Calculated properties

TaMoO4 [P2/c]
functional: r2SCAN+rVV10
volume: 11.6 Å³/atom

Sm2ReOs3 [P63/mmc]
functional: GGA-PBE
shear modulus: 35 GPa
Young's modulus: 100 GPa

CaPtZn2 [Cmcm]
functional: r2SCAN meta-GGA
net magnetic moment: 0.00 μB/atom

CrFe [P4/mmm]
functional: GGA-PBE
shear modulus: 102 GPa
Young's modulus: 266 GPa

Ba₂NiUO₆ [Fm3̄m]
functional: r2SCAN+U
shear modulus: 59 GPa
Young's modulus: 153 GPa

GdHg [Pm3̄m]
functional: r2SCAN meta-GGA
shear modulus: 25 GPa
Young's modulus: 67 GPa

Pb₂VTcO₆ [P4/mbm], transition: Néel
functional: r2SCAN+U fit to orders
mean-field Néel temperature by the fit to orders: 1589 K
Curie-Weiss temperature by the fit to orders: -1194 K
magnon bandwidth by the fit to orders: 348 meV
magnon speed by the fit to orders: 72.3 km/s

Lu₄As₂Te₃ [Immm]
functional: r2SCAN meta-GGA
formation energy: -1.57 eV/atom

K₂LiBi [Cmcm]
functional: r2SCAN meta-GGA
volume: 37.4 Å³/atom

Cs₂LiInF₆ [R3̄m]
functional: r2SCAN meta-GGA
calculated least direct gap: 6.42 eV

YNbO4 [P2/c]
functional: r2SCAN meta-GGA
calculated band gap: 3.88 eV
observed: YNbO4 (monoclinic fergusonite, C2/c): band gap = 4.56 eV (powder, 300 K, diffuse reflectance)

CsMnCl₄ [R3̄], transition: Curie
functional: r2SCAN+U fit to orders, mean field
mean-field Curie temperature by the fit to orders: 292 K

cesium dititanate [C2/m]
functional: HSEsol
calculated least direct gap: 5.26 eV
density: 4.70 g/cm³
energy above competing phases: -15 meV/atom

Sc2RuCd [P4/mmm]
functional: r2SCAN meta-GGA
density: 6.57 g/cm³
cohesive energy: 4.40 eV/atom
states at Fermi level: 0.52 per eV per atom

Ti5Sb3Se [P63/mcm]
functional: GGA-PBEsol
volume: 17.9 Å³/atom

Mg₆PtO₈ [Fm3̄m]
functional: HSE06 hybrid DFT
calculated band gap: 4.42 eV